{"formula": "VCdCuO4", "sg": "No. 63", "observed": "volume = 12.72 Å³/atom (diffraction)", "xc": "PET-MAD-S 1.6 (machine-learned potential)", "average volume per atom [Å3/atom]": 12.5}
{"formula": "Sc2RuNi", "sg": "Fm-3m", "xc": "vdW-DF-C09", "average volume per atom [Å3/atom]": 15.5}
{"formula": "HfGe2", "sg": "No. 63", "case": "(001) plane strained biaxially by +0.75%", "observed": "unstrained HfGe2 (Cmcm): volume = 18.03 Å³/atom (diffraction)", "xc": "r²SCAN+D3(BJ)-ATM", "average volume per atom [Å3/atom]": 17.8}
{"formula": "MgScZr", "sg": "P4/nmm", "xc": "HISS", "average volume per atom [Å3/atom]": 23.8}